First-principles data

According to PBEsol, ordered Mg$_{0.5}$Zn$_{0.5}$Si$_{0.5}$Ge$_{0.5}$O$_3$ (R3) has a conduction-band effective mass of 0.33 m_0.

At the PBE level, the (010) surface of Zr$_4$CN$_3$ (C2/m) (8.1 Å film) shows a DOS within ~0.2 eV of E$_F$ of 0.373 states/eV per atom.

According to HSE06@PBE, the (110) surface of B3 AlAs (14.1 Å film) has an electron affinity of 4.28 eV. When AlAs (zincblende, F-43m) is measured, the electron affinity is 3.5 eV (298 K).

According to r2SCAN, HfSnGeSiO8 (C2) (remark: doubtful) has a harmonic mean of the directional hole effective masses of 5.834 m_0.

At the r2SCAN level, a substitutional tin impurity at the titanium site in ordered Hf$_{0.4}$Zr$_{0.2}$Ti$_{0.4}$N (C2/m) (1 in 6) shows a DOS within ~0.4 eV of E$_F$ of 0.330 states/eV per atom.

At the PBEsol level, CaMg$_2$Sb$_2$ (calcium magnesium antimonide) (P$\bar{3}$m1) shows a unit-cell parameter a of 4.642 Å, a unit cell dimension c of 7.463 Å, a crystal density of 3.960 g/cm^3, a mean distance to the closest neighbouring atom of 2.920 Å and a shortest interatomic distance d$_{min}$ of 2.843 Å. As measured, CaMg2Sb2 (P-3m1) has a = 4.649, c = 7.561 Å (polycrystal, powder X-ray diffraction) and a density of 3.95 g/cm³ (Al2CaSi2 type, direct density measurement).

According to LAK, a substitutional germanium impurity at the phosphorus site in ordered InP$_{0.25}$As$_{0.5}$Sb$_{0.25}$ (P3m1) (1 in 4) (remark: doubtful: it includes the strain energy of another functional's geometry) has a substitution energy E$_{sub}$ of 1.17 eV.

At the LDA level, the (001) surface of rock salt LiI (14.8 Å film) shows an ionization potential of 6.16 eV. In experiments on LiI (Fm-3m), the ionisation energy is 7.3 eV (photoemission threshold).

At the PBEsol level, the (010) surface of WGeSi (Cmcm) (16.1 Å film) (remark: doubtful: it includes the strain energy of another functional's geometry) shows a surface energy γ of 2.21 J m-2.

According to r2SCAN, chalcopyrite CuInS2 (I-42d) has an enthalpy of formation of -0.65 eV atom⁻¹. In experiments on it, the formation enthalpy is -221.7 kJ/mol.

At the PBEsol level, Pb substituting for Sc in a sheet of ScSbS3 (14.3% Pb) (remark: doubtful) shows an ionization potential of 6.38 eV.

According to PBEsol, As substituting for Se (site 1 of 4) in a sheet of Sn2GeS2Se4 (8.33% As) has a separation of the outermost nuclei along the surface normal of 3.393 Å, an average bond length at the dopant site (3 nearest neighbors) of 2.435 Å and a per-atom area change ΔA/A$_0$ of 0.756 %.